formula & symmetry & system & theory & remark & result & measured \\
\hline
Ca2FeO6Sb & P21/m & +4.5% biaxial strain in the (100) plane & PBE & not the ground state; doubtful & density of states N(E) averaged over approximately EF ± 0.4 eV 0.160 states/eV per atom; spin polarization near EF -35.50 % & - \\
Pd & Fm-3m & - & GFN1-xTB (tight binding) & - & G_Hill 12.65 GPa; VRH Young's modulus 36.92 GPa; elastic stiffness constant C11 154.9 GPa; elastic stiffness constant C12 147.1 GPa; elastic stiffness constant C44 26.31 GPa & shear modulus = 46.1 GPa (fcc), Young's modulus = 121 GPa (fcc, 293 K, dynamic), C11 = 227 GPa (single crystal), C12 = 176 GPa (fcc, 298 K), C44 = 71.7 GPa (at room temperature, on a single crystal) \\
N2RuTa & P3m1 & - & PET-MAD-S 1.6 (machine-learned potential) & - & formation enthalpy -0.4 eV per atom & - \\
zinc-blende AlAs & F-43m & +3% shear strain between [001] and [110] & PBE & - & static dielectric constant 12 & unstrained AlAs (zincblende, F-43m): static permittivity = 10.06 \\
cristobalite-like boron phosphate & - & - & PBE+D3(BJ)-ATM & - & formation enthalpy -2.3 eV per atom & - \\
Ti2SSe2Te & P3m1 & - & r2SCAN+D3(BJ) & - & formation enthalpy -1.1 eV per atom & - \\
Co3Fe5Ni2 & Cmmm & +1% biaxial strain in the (001) plane & PBEsol & - & longest Co bond length in the first coordination shell 2.586 Å; strain along the (001) plane normal -1.731 % & - \\
Fe3Mo5Zr4 & C2/m & - & PBE & - & a 9.176 Å; lattice parameter b 5.218 Å; c-axis lattice parameter 8.998 Å; mass density 8.295 g cm⁻³; mean distance to the closest neighbouring atom 2.730 Å; lattice angle β of the conventional cell 109.9 deg & - \\
Mg2Dy & P63/mmc & - & PBEsol & - & mass density 4.615 g cm⁻³; mean distance to the closest neighbouring atom 3.222 Å; a 3.262 Å; c-axis lattice parameter 16.49 Å; average distance from the Dy site to its 12 nearest neighbors 3.329 Å & - \\
CuZrO3 & R3 & - & PBEsol & not the ground state & formation enthalpy -2.1 eV per atom & - \\
HfSnS2Se2 & - & sheet, -1% uniaxial strain in its plane, at right angles to a shortest lattice vector & r²SCAN & doubtful & electron affinity (EA) 6.2 eV & - \\
tungsten triselenide & P4/ncc & - & r2SCAN+D3(BJ) & - & mass density 6.113 g cm⁻³; mean distance to the closest neighbouring atom 2.345 Å; a 6.174 Å; c-axis lattice parameter 11.99 Å; minimum nearest-neighbour distance for W 2.238 Å & - \\
Ag3AuIn3Sb & Pmm2 & - & PET-OMAD-S (machine-learned potential) & - & formation enthalpy 0.0 eV per atom & - \\
Pb4SnSeTe4 & R3m & - & rev-vdW-DF2 & - & V/N 34 Å^3/atom & - \\
Sr2TiIrO6 & P4/mcc & - & MACE-MPA-0 (machine-learned potential) & - & formation enthalpy -2.5 eV per atom & - \\
CsCl-type MnV & - & - & PBEsol & - & V/N 12 Å^3/atom & volume = 12.19 Å³/atom (diffraction) \\
HfSi4Ta & Pmma & - & PBE & - & V/N 16 Å^3/atom & - \\
Ge4Si3Sn3 & Cm & +2% biaxial strain in the (11-20) plane & r²SCAN & - & V/N 26 Å^3/atom & - \\
Ca3MnReO7 & I4mm & - & PBEsol & doubtful & magnetic moment per atom 0.2 μ_B/atom & - \\
CGe2Si2Sn & Cm & +1.12% shear strain between [001] and [010] & LDA & - & density of states N(E) averaged over approximately EF ± 0.2 eV 0.159 states/eV per atom; E_strained − E_unstrained 0.546 meV atom⁻¹; shearing stress 0.853 GPa & - \\
CdCuGaO3 & P3m1 & at 4 GPa & PBEsol & - & V/N 11 Å^3/atom & - \\
triniobium tin & Pm-3m & - & PW91 & - & computed VBM–CBM gap 0.0 eV & Nb3Sn (A15, Pm-3n): band gap = 0 eV (a metal, no gap) \\
Ga3PSb2 & C222 & - & r2SCAN+rVV10 & doubtful: it includes the strain energy of another functional's geometry & formation enthalpy -0.2 eV per atom & - \\
AuLa & Cmcm & -1% biaxial strain in the (001) plane & r²SCAN & - & V/N 27 Å^3/atom & - \\